Computed values

compound  symmetry  system  theory  remark  result  observed
SnPt4S10  C2/m  at 4.5 GPa  HSE06+D3(BJ)  -  calculated smallest direct gap 1.220 eV  -
MgZnS2  R3m  -  r2SCAN+D4  -  calculated smallest direct gap 3.014 eV  -
Y3GeC  Pm-3m  -  r²SCAN  -  volume 22 Å³/atom  -
wurtz-stannite copper zinc germanium selenide  -  biaxially strained by +1.6% in the (100) plane, cell otherwise fixed  HSE06  -  calculated smallest direct gap 0.863 eV  unstrained Cu2ZnGeSe4 (I-4): band gap = 1.38 eV (powder, diffuse reflectance)
Be2SnPbSb4  I-4  -  PET-OMAD-S (machine-learned potential)  -  volume 28 Å³/atom  -
hcp scandium  P6_3/mmc  -  SCAN  -  density of states within about 0.2 eV of the Fermi level 1.929 states/eV per atom; mean Fermi velocity 2.336 10⁵ m/s  -
HfV2C2  Immm  -  r2SCAN+rVV10  -  density of states within about 0.2 eV of the Fermi level 0.335 states/eV per atom  -
WNi2  I4/mmm  with the lattice vectors of NbNi2  r²SCAN  -  elastic constant C44 77.61 GPa  -
TaFe2Al  P4/mmm  with the lattice vectors of VFe2Al  HSE06  without LO-TO splitting  highest zone-center phonon frequency 464 cm-1  -
Mn3FeHg2Al2  Fmmm  with the lattice vectors of Mn3FeZn2Al2  MACE-MPA-0 (machine-learned potential)  -  shear modulus (Hill average) 88.24 GPa; Young's modulus (Hill average) 235.1 GPa; Poisson's ratio (Hill average) 0.332; longitudinal speed of sound in a polycrystal 5.747 km/s; transverse speed of sound in a polycrystal 2.881 km/s; elastic Debye temperature 407.1 K  -
AuInGeSe2S2  C2  [100] axis strained uniaxially by -0.8%  PBEsol0  -  calculated smallest direct gap 2.292 eV  -
Mn3AsCl2Br  Pm  -  SevenNet-0 (machine-learned potential)  -  volume 28 Å³/atom  -
Sc2Ru3Co  R-3m  ε = +2% along [0001], all other strain components zero  PBEsol  -  mean distance to the nearest neighbour 2.681 Å; shortest distance from Sc to its first shell of neighbours 2.971 Å; longest distance from Sc to its first shell of neighbours 3.111 Å  -
Sc3Au2Zn  P4/mmm  -  PBEsol  -  volume 19 Å³/atom  -
Ag3TaSSe3  R3m  under biaxial strain of +1% in the (11-20) plane  HSE06  -  calculated smallest direct gap 3.058 eV; hole mass (harmonic mean over directions) 0.708 m_e; energy relative to the unstrained cell 0.615 meV/atom; mean in-plane stress, positive in tension 0.345 GPa  -
MgB2GeO6  R-3  -  DD-RSH-CAM  -  calculated smallest direct gap 8.964 eV; median energy of the optical transitions 16.68 eV  -